tetragonal CuRbO (space group #139), temperature: 300 / Boltzmann equation in the hybrid HSE06 / direction-averaged lattice thermal conductivity κ_lat at 300 K from the HSE06 phonon BTE: 1.47 W/(m K) / HSE06 Boltzmann-transport lattice thermal conductivity κl along the poorest-conducting direction at 300 K: 1.45 W/(m K) / lattice thermal conductivity anisotropy ratio κ_max/κ_min at 300 K (BTE, HSE06): 1.03 / mean relative phonon linewidth at 300 K (BTE, HSE06): 4.10 % / ratio of coherences' conductivity κC to total lattice thermal conductivity at 300 K (Boltzmann equation, HSE06): 11.95 %
CuAlSi2As4 (space group I-4) / an optimally tuned hybrid (PBE-based, with a spin-orbit correction) / calculated lowest direct band gap minus fundamental band gap from the optimally tuned hybrid: 0.00 eV
tetragonal RuLa3N5 (space group #130), (111) surface plane / r2SCAN+rVV10 / γ_surf: 1.23 J/m^2
Ga2Se5 (space group C2) / HSE06 / calculated lowest direct bandgap: 2.43 eV / calculated band gap in the presence of spin-orbit coupling: 2.09 eV
KTaSe2 (space group P63/mmc) / HSE06 / calculated band gap: 1.10 eV
monoclinic Zn5As2S10 (space group #5) / r²SCAN / calculated band gap: 1.93 eV
monoclinic SmTaO4 (samarium orthotantalate) (space group #13) / r²SCAN / phononic thermal conductivity κph parallel to the crystallographic a axis at 600 K from the BTE at the r2SCAN level: 4.20 W/(m K) / κph(600 K) parallel to b from the Peierls–Boltzmann equation at the r²SCAN level: 3.05 W/(m K) / lattice thermal conductivity along [001] at 600 K obtained by solving the BTE with r2SCAN force constants: 4.19 W/(m K) / r2SCAN BTE mean free path Λ50 at 50% thermal conductivity accumulation at 600 K: 14.6 nm / direction-averaged phonon thermal conductivity of the isotopically pure crystal at 600 K from the Boltzmann transport equation with r2SCAN: 3.85 W/(m K) / proportion of heat-carrying phonon scattering due to four-phonon interactions in an r2SCAN BTE calculation at 600 K: 8.0 %
tetragonal Ir2SrSb2 (space group #129), (100) surface plane / r²SCAN / γ_surf: 0.68 J/m^2
tetragonal ordered BiOI0.5Cl0.5 (space group #129), temperature: 300 / r2SCAN+rVV10 / lattice thermal conductivity along the most conductive direction at 300 K (dispersion-corrected r2SCAN): 3.7 W/(m K) / direction-averaged phonon thermal conductivity of the isotopically pure crystal at 300 K from the Boltzmann transport equation with r2SCAN: 2.70 W/(m K) / proportion of heat-carrying phonon scattering due to four-phonon interactions in an r2SCAN BTE calculation at 300 K: 12.0 % / r2SCAN BTE mean free path Λ50 at 50% thermal conductivity accumulation at 300 K: 14.7 nm / phononic thermal conductivity κph parallel to the crystallographic a axis at 300 K from the BTE at the r2SCAN level: 3.74 W/(m K) / κph(300 K) parallel to b from the Peierls–Boltzmann equation at the r²SCAN level: 3.74 W/(m K)
rhombohedral RuZr7Sc (space group #146), (11-23) surface plane / r²SCAN / γ_surf: 1.71 J/m^2
rhombohedral CoMg15O16 (space group #166) / r2SCAN+U (remark: the magnetic order is undecided) / magnetic moment per atom: 0.09 μ_B/atom
CoFeN2 (space group P-4m2), double counting: fixed, bands: r2scan, kelvin: 600, wavelength: 5000 / r2SCAN+DMFT at 600 K with no U on the anions and a fixed double counting / calculated paramagnetic-state gap in the dynamical mean-field theory calculation of optical properties: 0.0 eV / DMFT reflectance at 5000 nm: 91 % / α(5000 nm) from DMFT: 40.7 per μm / conductivity spectral weight from 0 to 0.5 eV in DMFT, normalised to its band-theory value: 90 % / α_sol (flat surface, DMFT): 30 % / visible light transmittance of a 10 nm metal film (DMFT): 22 %
monoclinic CdCsTe2 (space group #14), (011) surface plane / r2SCAN+rVV10 (remark: perhaps lowered by a distortion) / γ_surf: 0.19 J/m^2
tetragonal In2PdRhMg2 (space group #115) / r²SCAN / shear modulus: 44 GPa / tensile modulus: 113 GPa
Cs3KHf2O6 (space group P63/mcm) / DD-r2SCANH with spin-orbit coupling / DD-r2SCANH minimum direct gap minus fundamental gap: 0.34 eV
rhombohedral Pt2NaS3 (space group #166) / r2SCAN with the gap of HSE06, with independent particles / imaginary refractive index k of the film at 193 nm: 1.13 / optical constant n of the film at a wavelength of 193 nm: 2.23
triclinic Sc4MnNi3O12 (space group #2) / r2SCAN+U / average volume per atom: 9.7 Å³/atom
cubic Mo3Ni2Cs2O12 (space group #198), temperature: 300 / Boltzmann equation in r2SCAN+U (remark: without scattering by spins) / directionally averaged κL at 300 K (BTE, r2SCAN+U): 0.89 W/(m K) / minimum over directions of the lattice thermal conductivity κl at 300 K from Boltzmann transport using r2SCAN with a Hubbard U correction: 0.89 W/(m K) / κL,max/κL,min at 300 K from the r²SCAN+U phonon BTE: 1.00
orthorhombic Rh3Bi3O11 (space group #31) / r²SCAN / formation energy per atom: -0.96 eV per atom
hexagonal Cd3Ag (space group #187), (20-21) surface plane / r²SCAN / γ_surf: 0.61 J/m^2
chalcopyrite cadmium silicon diarsenide, carriers: holes / HSE06 / hole mass mh along the lowest-mass direction with the HSE06 hybrid functional: 0.18 m₀ / maximum effective mass of holes over all directions with the HSE06 hybrid functional: 0.43 m₀ / assured valence-band density of states effective mass at the HSE06 level: 0.29 m₀ / valence band complexity factor Nv*K* from HSE06: 1.0 / assured hole Fermi surface complexity factor (HSE06): 1.0 / minimum vertical separation between the two highest valence bands near the VBM (HSE06): 0.21 eV
LuNi2Cd (space group Fm-3m) / r²SCAN / calculated band gap: 0.00 eV
tetragonal Pd2NiCu3O6 (space group #98), temperature: 300 / r²SCAN / proportion of heat-carrying phonon scattering due to four-phonon interactions in an r2SCAN BTE calculation at 300 K: 8.6 % / r2SCAN BTE mean free path Λ50 at 50% thermal conductivity accumulation at 300 K: 164.1 nm / r2SCAN isotope effect P = (κ_pure − κ_nat)/κ_nat on the lattice thermal conductivity at 300 K: 4.9 %
hexagonal TaZr7N8 (space group #194) / anisotropic Eliashberg theory in r2SCAN / superconducting transition temperature from anisotropic Eliashberg theory with the r2SCAN functional: 5.4 K
Ni2PtSb (space group I4/mmm) / r²SCAN / formation energy per atom: -0.14 eV per atom
rhombohedral PdSi12As6 (space group #148), (0001) surface plane / r²SCAN / ionization energy: 4.93 eV
CaCdS2 (space group P3m1) / r²SCAN / formation energy per atom: -1.53 eV per atom
karelianite (divanadium trioxide), (10-14) surface plane / r²SCAN / γ_surf: 1.61 J/m^2
hexagonal TiLiB4 (space group #191), spin-orbit: if heavy / r²SCAN / phonon-limited resistivity at 300 K along the most conductive direction (r2SCAN, with any spin-orbit correction): 10.58 micro-ohm cm / resistivity along the most resistive direction divided by that along the least resistive (r²SCAN, any spin-orbit correction included): 3.14 / ρph(77 K) from Ziman's formula (r2SCAN, with any SOC correction): 0.53 micro-ohm cm / phonon-limited temperature coefficient of resistivity α (300 K): 0.534 % per K / r2SCAN Drude scattering time τ of electrons at 300 K, including any SOC correction: 16.6 fs / plasma energy ħω_p calculated with r2SCAN, including any SOC shift: 4.64 eV
V2ReH (space group I-4m2), (102) surface / r²SCAN / γ_surf: 2.84 J/m^2
rhombohedral La2SrSi2S2 (space group #166) / r²SCAN / bulk modulus K: 70 GPa
ziesite (copper divanadate) / r2SCAN+U / max. atomic moment: 0.72 μ_B / net magnetization: 0.00 T / energy of the lowest non-ferromagnetic order relative to the ferromagnetic state: -8 meV per magnetic atom; vs measured: Cu2V2O7 (Fdd2): ordered moment = 0.84 μB (for Cu, 5 K, neutron powder diffraction)